## V2NbMo (space group P4/mmm)
PBEsol results
atomic volume: 14.6 A^3/atom

## In3Al2Sb2As3 (space group R3m), -1% uniaxial strain along [1-100]
HSE06 results
atomic volume: 28.6 A^3/atom

## Zr2Ag3 (space group P4/nmm), -2% biaxial strain in the (100) plane
r2SCAN results
atomic volume: 19.2 A^3/atom

## SrCa2As2 (space group P-3m1), +1.2% (0001) biaxial strain
PET-OMat-S (machine-learned potential) results
atomic volume: 31.4 A^3/atom

## Hg6SeSTe4 (space group C2)
HSE06 results
atomic volume: 32.1 A^3/atom

## Al2TaAsO8 (space group Cmmm)
SevenNet-l3i5 (machine-learned potential) results
atomic volume: 10.0 A^3/atom

## ordered Ga1.5Al1.5BAs4 (space group R3m)
r2SCAN results
atomic volume: 20.6 A^3/atom

## TiPdGe (space group P-62m), +1% [11-20] uniaxial strain
PET-OMat-S (machine-learned potential) results
atomic volume: 15.9 A^3/atom
experiment: unstrained TiPdGe (P-62m): volume 15.52 Å³/atom (293 K, diffraction)

## Mn6N (space group P-31m), +1.6% (0001) biaxial strain
PBEsol results
atomic volume: 9.9 A^3/atom

## Au3PSe4 (space group I-42m)
LDA+U results
atomic volume: 23.3 A^3/atom

## SrCa2PbSe4 (space group P2/m)
r2SCAN results
atomic volume: 28.2 A^3/atom

## ordered Mg0.75Zn0.25SiAs2 (space group P1)
PBEsol results
atomic volume: 22.9 A^3/atom

## ZB GaAs
bond-order (force field) results
atomic volume: 22.7 A^3/atom
experiment: volume 22.59 Å³/atom (diffraction)

## InAlP2 (space group P-4m2)
GFN1-xTB (tight binding) results
atomic volume: 23.8 A^3/atom

## Ba2CaB2SeS5 (space group Cm)
PBEsol results
atomic volume: 23.7 A^3/atom

## LaYAuZn (space group F-43m)
PET-OMat-S (machine-learned potential) results
atomic volume: 25.2 A^3/atom

## SiF4 (space group I-43m), under 8 GPa pressure
HSE06+D3 results
atomic volume: 11.5 A^3/atom
experiment: SiF4 (I-43m) at ambient pressure: volume 15.83 Å³/atom (diffraction)

## Ga2AlBN4 (space group R3m)
PET-OMAD-S (machine-learned potential) results
atomic volume: 9.8 A^3/atom

## MgYAlSi2 (space group P3m1)
PET-OMat-S (machine-learned potential) results
atomic volume: 21.4 A^3/atom

## Ge2SnS2Se4 (space group P3m1)
r2SCAN+D3(BJ) results
atomic volume: 22.9 A^3/atom

## K2ZrRuO6 (space group Fm-3m)
r2SCAN results
atomic volume: 12.8 A^3/atom

## Hg4CdSe2Te3 (space group Imm2), +0.5% biaxial strain in the (010) plane
r2SCAN results
atomic volume: 33.1 A^3/atom

## Hf2MnNi (space group Immm)
r2SCAN results
atomic volume: 15.6 A^3/atom

## alpha-Sn (space group Fd-3m)
r2SCAN results
atomic volume: 35.4 A^3/atom
experiment: volume 34.19 Å³/atom (diffraction)